First-principles data

compound & space group & case & measured & theory & remark & result \\
\hline
Na2 Te5 & C2/m & - & - & HSE06 & - & computed bandgap energy 0.45 eV \\
Al3 La3 Pd1 Si2 & P-62m & - & - & LAK & - & enthalpy of formation -0.68 eV/atom \\
fcc Zn & - & - & Zn (P63/mmc): volume 15.21 Å³/atom (diffraction) & PBEsol & - & atomic volume 14.2 Å³ per atom \\
ordered Hg0.2Zn0.8S & I-4 & - & - & PBEsol & - & mean clamped-ion dielectric constant 6.771; n∞ (orientational average) 2.602 \\
Ge3 Mn1 Ni4 & Im-3m & - & - & mBEEF & not the ground state & computed bandgap energy 0.00 eV \\
Ca1 F6 Mn1 & R-3 & - & - & r2SCAN & doubtful: two programs disagree under PBEsol & atomic volume 13.8 Å³ per atom \\
As2 In4 P1 Sb1 & I-4 & ε_biax = +1% in the (001) plane & - & r2SCAN+D4 & - & ΔE vs. the undeformed cell 1.377 meV/atom; average of the two in-plane principal stresses (tension taken as positive) 0.751 GPa \\
Al1 Au1 Ti1 Zn1 & F-43m & - & - & HSE06 & without LO-TO splitting & highest-frequency Γ mode without LO–TO splitting 231 1/cm \\
Cd2 P3 Sb1 Sn2 & C2 & - & - & PBEsol & without LO-TO splitting & highest-frequency Γ mode without LO–TO splitting 323 1/cm \\
S1 Te1 Ti1 & P-6m2 & in the unit cell of MoSTe & - & HSE06+D3(BJ) & doubtful & near-EF spin polarization 57.09 %; largest atomic spin magnetic moment 0.889 μ_B \\
Mo4 Ta1 Ti1 & P-3m1 & - & - & PBEsol & - & atomic volume 15.6 Å³ per atom \\
Al4NP2As & Pm & - & - & r2SCAN+rVV10 & doubtful: the gap is so narrow that the bands may be inverted & conduction-band effective mass 0.19 m0 \\
Ba2 Ga2 Nb1 O10 Ta1 & P-1 & ε_biax = +1.2% in the (001) plane & - & HSE06 & - & computed bandgap energy 4.65 eV \\
Mg3ZnSe4 & Amm2 & +2% biaxial strain in the (010) plane, other dimensions held & - & HSE06 & - & computed bandgap energy 2.96 eV \\
Co2 Ga1 Mg3 & P4/mmm & - & - & r2SCAN & doubtful: it relaxed to a cell whose proportions differ from the given one's by over 8% & near-Fermi-level density of states (DOS, window half-width ≈ 0.2 eV) 0.580 states/eV per atom; near-EF spin polarization -47.66 %; elastic stiffness constant C11 -27.22 GPa; elastic stiffness constant C12 109.1 GPa; elastic stiffness constant C13 35.30 GPa; elastic stiffness constant C33 80.05 GPa \\
La1 O4 V1 & I4_1/a & at 1.5 GPa & - & r2SCAN & - & ΔH relative to I41/amd 1.940 meV/atom \\
I1 Li6 N1 O5 & F-43m & - & - & r2SCAN+D3(BJ)-ATM & - & frequency of the lowest Γ-point optical mode (negative values denote imaginary frequencies) 140.3 1/cm; mean clamped-ion dielectric constant 3.037; n∞ (orientational average) 1.743; double refraction (ne − no) 0.000 \\
Au1 Ca1 Sb1 & P6_3mc & +2.4% [1-100] uniaxial strain, lateral dimensions fixed & - & PBEsol & without LO-TO splitting & highest-frequency Γ mode without LO–TO splitting 212 1/cm \\
In1 Ni1 Y2 & P4/mmm & - & - & MACE-MPA-0 (machine-learned potential) & - & enthalpy of formation -0.44 eV/atom \\
antiperovskite Sr3SnO & - & - & - & optB88-vdW & doubtful: the differences between the cells may be largely numerical noise or rounding; without LO-TO splitting & highest-frequency Γ mode without LO–TO splitting 200 1/cm \\
Sc2NbPt6Ni3 & C2/m & - & - & SevenNet-l3i5 (machine-learned potential) & - & bulk modulus B 197 GPa \\
F2 Rb1 & I4/mmm & +1% uniaxial deformation along [100] & - & r2SCAN+D4 & - & near-Fermi-level density of states (DOS, window half-width ≈ 0.2 eV) 1.356 states/eV per atom; average Fermi velocity 1.281 10⁵ m/s; ΔE vs. the undeformed cell 0.130 meV/atom; σ_uniaxial (tensile > 0) 0.266 GPa \\
Ge1 Si2 & Imma & - & - & LDA & - & atomic volume 20.5 Å³ per atom \\
P1 Ru1 Se1 & P2_1/c & at 3 GPa & - & PET-MAD-S 1.6 (machine-learned potential) & without LO-TO splitting & highest-frequency Γ mode without LO–TO splitting 381 1/cm \\
ordered Mo0.5W1.5Ta & P2/m & - & - & PBEsol & - & enthalpy of formation -0.09 eV/atom \\
černýite (Cu2CdSnS4) & - & -1.2% uniaxial deformation along [001] & - & PET-OMAD-S (machine-learned potential) & without LO-TO splitting & highest-frequency Γ mode without LO–TO splitting 337 1/cm \\
ordered AlAs0.2Sb0.8 & R3m & - & - & HSE03 & - & computed smallest direct gap 0.903 eV \\
Cu3Ti-type Cu3Sn & - & ε_biax = -2.4% in the (010) plane & - & MACE-MPA-0 (machine-learned potential) & without LO-TO splitting & highest-frequency Γ mode without LO–TO splitting 216 1/cm \\
Mg1 P1 Zn1 & C2/m & - & - & r2SCAN & - & atomic volume 18.4 Å³ per atom \\
ordered Mg0.5Cd0.5O & R-3m & ε_biax = -1% in the (0001) plane & - & HSE06 & - & atomic volume 11.1 Å³ per atom \\
K2 O5 S2 & P2_1/m & - & - & r2SCAN & - & computed bandgap energy 3.78 eV \\
ScRhPdCd & F-43m & on the lattice of ScRhNiCd & - & r2SCAN & - & nearest-neighbor distance averaged over all atoms 2.730 Å; avg. NN distance at the Pd site (8 neighbors) 2.730 Å \\